Simulation summary

Formula & Symmetry & System & Theory & Result & expt. \\
\hline
barium disulfide & Immm, no. 71 & +3.6% (010) biaxial strain & HSE06 & volume 31.8 Å³/atom & unstrained BaS2 (C2/c): volume 29.04 Å³/atom (diffraction) \\
ordered Mg0.75Hg0.25Se & P-43m, no. 215 & +1.6% (111) biaxial strain & r2SCAN & lattice constant a 6.037 Å; density 4.450 g/cm³; mean distance to the nearest neighbour 2.591 Å; shortest distance from Se to its first shell of neighbours 2.574 Å; longest distance from Se to its first shell of neighbours 2.700 Å; strain normal to the (111) plane -1.293 % & - \\
GaIn3P3As & Cm, no. 8 & +1.2% (001) biaxial strain & r2SCAN & volume 25.3 Å³/atom & - \\
BaP & P-6m2, no. 187 & - & OFR2 & formation energy -1.09 eV/atom & - \\